Simulation summary

Na2MnZnSb2 (P-4m2, No. 115), +1% (001) biaxial strain | PBE | unit cell dimension a 4.462 Å | unit-cell parameter c 7.480 Å | calculated density 4.570 g/cm^3 | mean distance to the closest neighbouring atom 2.936 Å | shortest Sb–X distance (X in the first shell) 2.776 Å | longest Sb–neighbour distance in the first coordination sphere 2.776 Å
Cu2NiTi3S8 (R-3m, No. 166), +0.8% (0001) biaxial strain | CHGNet 0.3.0 (machine-learned potential) | E(ε) − E(0) 0.618 meV per atom | average in-plane stress (tensile positive) 0.693 GPa
CoAuCu2Sn4 (P3m1, No. 156), -1% axial strain in the [11-20] direction | PBEsol | DOS within ~0.2 eV of E_F 0.406 states/eV per atom | E(ε) − E(0) 0.420 meV per atom | uniaxial tensile stress (negative in compression) -0.867 GPa
orthorhombic CrB, -2% axial strain in the [010] direction | WC | DOS within ~0.2 eV of E_F 0.670 states/eV per atom | average Fermi velocity 3.395 10⁵ m/s
HfZr2CN2 (P3m1, No. 156), -2% (11-20) biaxial strain | PBE+rVV10L | DOS within ~0.2 eV of E_F 0.283 states/eV per atom
Ge3Si2C (Imm2, No. 44), +3% axial strain in the [001] direction | LDA | longest C–neighbour distance in the first coordination sphere 1.882 Å | mean transverse strain ε_trans -0.866 %
Li2AgSn (F-43m, No. 216) | PBEsol (remark: without LO-TO splitting) | ω_max(Γ) 342 1/cm
WMoTa2S8 (P3m1, No. 156), -1.5% (0001) biaxial strain | PBE+D3(BJ) | unit cell dimension a 3.179 Å | unit-cell parameter c 24.13 Å | calculated density 7.062 g/cm^3 | mean distance to the closest neighbouring atom 2.424 Å | shortest S–X distance (X in the first shell) 2.404 Å | longest S–neighbour distance in the first coordination sphere 2.442 Å
hcp Zn | PET-OMAD-S (machine-learned potential) | c44 25.39 GPa | ν (Hill average) 0.415 | polycrystalline longitudinal sound velocity 3.838 km s⁻¹ | speed of sound (shear waves, polycrystal) 1.462 km s⁻¹ | Debye temperature derived from elastic moduli 204.8 K; vs measured: C44 39.6 GPa (hcp (Mg type), single crystal), Poisson's ratio 0.25 (polycrystal, 295 K), longitudinal speed of sound 4.21 km/s (298 K), transverse speed of sound 2421 m/s (293 K, rolled), Debye temperature 305 K (from elastic constants, from sound speed)
Lu4ZrO4Se4 (C2/m, No. 12) | r2SCAN | calculated band-gap energy 0.91 eV
Ti3IrSi4 (Pm, No. 6), -0.8% (001) biaxial strain | r2SCAN | mean atomic volume 14.3 Å³ per atom
TaMoCo6 (P-6m2, No. 187) | PET-OMat-S (machine-learned potential) | formation enthalpy -0.16 eV atom⁻¹
PtGeNi2Si4 (Pm), on the lattice of PtPdNi2Si4 | PBE | DOS within ~0.2 eV of E_F 0.442 states/eV per atom
ScZrMnCo (P4mm, No. 99) | PET-OMat-S (machine-learned potential) | wavenumber of the lowest-lying optical phonon at the Brillouin zone centre (negative if imaginary) 120.2 1/cm
selenospinel CuRh2Se4, +0.5% (110) biaxial strain | PBEsol | E(ε) − E(0) 0.277 meV per atom | average in-plane stress (tensile positive) 0.497 GPa
CaGa2P2 (P6_3/mmc, No. 194) | PBE | mean atomic volume 21.4 Å³ per atom
MgZnO2 (C2/m, No. 12) | PBE | mean atomic volume 9.9 Å³ per atom
GeTi3O8 (Pmmm) | PBEsol | calculated lowest direct bandgap 1.386 eV
GeO2 (Pa-3, No. 205), at p = 6 GPa | CHGNet 0.3.0+D3(BJ) (machine-learned potential) | wavenumber of the lowest-lying optical phonon at the Brillouin zone centre (negative if imaginary) 140.7 1/cm
PbAsO3 (Fm-3m, No. 225), at p = 4 GPa | MACE-MPA-0 (machine-learned potential) (remark: without LO-TO splitting) | ω_max(Γ) 507 1/cm
FeSn2 (Fmmm, No. 69), +2% axial strain in the [001] direction | PBEsol | net spin moment 0.00 μB/atom
Cd2SeTe (R3m), +2% biaxial strain in the (0001) plane, other dimensions held | PBE | calculated lowest direct bandgap 0.169 eV
KSbO3 (Pm-3m, No. 221), at p = 2 GPa | MACE-MPA-0 (machine-learned potential) | mean atomic volume 12.9 Å³ per atom; vs measured: KSbO3 (R-3) at ambient pressure: volume 15.11 Å³/atom (diffraction)
wurtzite HgTe, optimized starting from the Cmc2_1 phase | PBEsol | calculated density 7.867 g/cm^3 | mean distance to the closest neighbouring atom 2.821 Å | unit cell dimension a 4.602 Å | unit-cell parameter c 7.553 Å | d_min(Hg–any atom) 2.821 Å; vs measured: HgTe (zincblende, F-43m): density 8.07 g/cm³
Sn2InTaO6 (P4/mmm) | PBEsol (remark: doubtful) | reciprocal of the direction-averaged inverse hole effective mass 0.769 m0
TiNBr, 2D sheet | PBEsol | electron affinity (EA) 5.77 eV
cubic CsSnBr3 (Pm-3m, No. 221), +2% axial strain in the [110] direction | PBE+D3(BJ) (remark: without LO-TO splitting) | ω_max(Γ) 52 1/cm
MgZnHgTe3 (Imm2, No. 44), -1% (001) biaxial strain | r2SCAN | unit cell dimension a 4.460 Å | b 4.476 Å | unit-cell parameter c 19.41 Å | calculated density 5.770 g/cm^3 | mean distance to the closest neighbouring atom 2.729 Å | shortest Hg–X distance (X in the first shell) 2.822 Å
Sr3CoGe5O14 (P321, No. 150) | PBE+U | formation enthalpy -2.46 eV atom⁻¹
Al2AsSb (R3m, No. 160), -2% (11-20) biaxial strain | CHGNet 0.3.0 (machine-learned potential) | E(ε) − E(0) 2.869 meV per atom | average in-plane stress (tensile positive) -0.902 GPa
Sc2InAlN4 (Cm, No. 8), at p = 10 GPa | PBE | mean atomic volume 10.6 Å³ per atom
Ta2Nb3N5 (R-3m, No. 166) | WC (remark: doubtful: it includes the strain energy of another functional's geometry) | formation enthalpy -1.13 eV atom⁻¹